We ran PET-OMat-S (machine-learned potential) on ZnAuCo2 (C2/m, #12) and found that its volume is 13.5 Å³/atom.
We ran GGA-PBEsol on AlN (F-43m) (remark: doubtful) and found that its hole mass (harmonic mean over directions) is 0.652 m_e.
We ran r2SCAN+D3(BJ) on CuLiAg2Ti4 (P4mm, #99) (superlattice, 2/2 stacking) and found that its formation energy is -0.03 eV/atom.
When a sheet of InGaO2 is calculated with r2SCAN+D3(BJ) (remark: doubtful), the electron affinity is 6.41 eV.
When L10 CoPt (P4/mmm) (1 + 1 superlattice) is calculated with GGA-PBE, the density is 15.60 g/cm³, the mean distance to the nearest neighbour is 2.664 Å, the lattice constant a is 2.694 Å, the lattice constant c is 3.726 Å, the mean distance from Co to its 12 nearest neighbours is 2.674 Å and the mean distance from Pt to its 12 nearest neighbours is 2.674 Å. In experiments on CoPt (P4/mmm), a = 2.691, c = 3.684 Å (diffraction). In experiments on CoPt (phase not stated), the density is 15.7 g/cm³ (X-ray density).
When a 2D form of thallous oxide (bilayer, one layer rotated by 180°, Tl over deeper-lying Tl) is calculated with GGA-PBEsol, the electron affinity is 4.07 eV.
We ran LDA on Ti2Cr2CN3 (Cmm2) (2 + 2 superlattice) (remark: doubtful: it includes the strain energy of another functional's geometry) and found that its formation energy is -1.27 eV/atom.
When TaHfSr2O6 (P4/mmm, #123) (superlattice, 1/1 stacking) is calculated with MACE-MPA-0 (machine-learned potential), the formation energy is -3.26 eV/atom.